First-principles data

1. GaAlN2 [P3m1], +1% biaxial strain in the (0001) plane, other dimensions held: HSE06@PBE theoretical band gap 4.06 eV
2. zinc-blende gallium phosphide [F-43m, No. 216]: PBE+D3(BJ) cell volume per atom 20.7 Å³ per atom [lab value: volume 20.24 Å³/atom (diffraction)]